SnPdBaSi₂ (space group I4mm, #107), at the lattice parameters of BaPdGeSi₂ by HSE => calculated E_g 0.00 eV
AlPt (space group Pmmn, #59) by HSE => calculated E_g 0.00 eV [measured: AlPt (cubic chiral B20 (FeSi type), P213): band gap = 0 eV (metallic, no gap)]
lithium niobite (space group P6₃/mmc, #194), uniaxial [112̄0] strain of +2% by AM05 => calculated E_g 1.42 eV
Al₂Pt₂LaSc (space group P3̄m1, #164), under 4 GPa by r²SCAN => calculated E_g 0.00 eV